Computed values

triclinic Na2NiIO6 (P1) by r2SCAN+U (remark: the magnetic order is undecided) => largest atomic moment 1.04 μB, magnetisation 0.10 T, lead of parallel spins over the best other order 0.0 meV per magnetic atom
monoclinic NiFeO(AsO4) (C2/c), transition: Néel by r2SCAN+U fit to orders => mean-field Néel temperature by the fit to orders 324 K, Curie-Weiss temperature by the fit to orders -315 K, magnon bandwidth by the fit to orders 44 meV, magnon speed by the fit to orders 15.6 km/s
tetragonal YAgS2 (I41md) by DFT-HSE06 => energy of formation -1.51 eV/atom
tetragonal MnF3 (P4/mbm) by r2SCAN+U => net moment 1.00 μB/atom
rhombohedral TlScO2 (R-3m) by DFT-r2SCAN => density 8.01 g/cm³, energy above competing phases 106 meV/atom, cohesive energy 5.50 eV/atom
CsLu2F7 (Cmmm) by DFT-PBE => energy of formation -3.82 eV/atom
monoclinic Ca2NiSi2 (C2/m) by DFT-r2SCAN => volume 20.1 Å³/atom
BaF2 (P4/nmm) by PBE0 => calculated band gap 9.25 eV; vs measured: BaF2 (Fm-3m): band gap 10.5 eV